Simulation summary

CdS7Zn6 (space group R3m) was studied in r²SCAN+rVV10, where its ΔEf equals -0.99 eV atom⁻¹. Ca2Nb2O7 (space group Cmc21) was studied in SevenNet-0 (machine-learned potential) (remark: without LO-TO splitting), where its ω_max(Γ) equals 869 cm⁻¹. C3Si2Ti (space group Pmm2) (keeping the ZrSi2C3 lattice) was studied in HSE, where its calculated VBM–CBM gap equals 2.07 eV. Within r²SCAN, LuO7Si2Y (space group C2) is found to have a frequency of the lowest Γ-point optical mode (negative values denote imaginary frequencies) of 100.7 cm⁻¹, a one-third of the trace of the high-frequency dielectric tensor of 3.083 and a mean long-wavelength refractive index of 1.756. GeSSc4Se2 (space group P2/m) was studied in HSE, where its average DOS within approximately ±0.2 eV of the Fermi level equals 0.303 states/eV per atom. AgNbO4Rb2 (space group I-4) was studied in MACE-MPA-0 (machine-learned potential), where its B0 equals 36 GPa. Nb3Ti (space group Immm) was studied in OFR2, where its atomic volume equals 17.4 Å³/atom. Within BEEF-vdW, Pt3Ag (space group P4/mmm) is found to have an atomic volume of 16.5 Å³/atom. As measured, Pt3Ag (Pm-3m) has a volume of 14.83 Å³/atom (diffraction). AlGa3La (space group I4mm) was studied in HSE, where its average DOS within approximately ±0.2 eV of the Fermi level equals 0.285 states/eV per atom, its elastic stiffness c11 equals 66.54 GPa, its elastic stiffness c12 equals 86.67 GPa, its elastic stiffness c13 equals 53.97 GPa, its elastic stiffness c33 equals 120.6 GPa and its elastic stiffness c44 equals 51.35 GPa. CdLaYAl (space group F-43m) was studied in r²SCAN, where its electrical resistivity at 300 K equals 51.1 μΩ·cm. Within DFT-LDA, GaMn2Ti (space group Fm-3m) is found to have a magnetic moment of 0.72 μB per atom. Within r²SCAN, Hf2SSe5Zr (space group Cm) (remark: doubtful) is found to have a one-third of the trace of the high-frequency dielectric tensor of 10.71 and a mean long-wavelength refractive index of 3.273.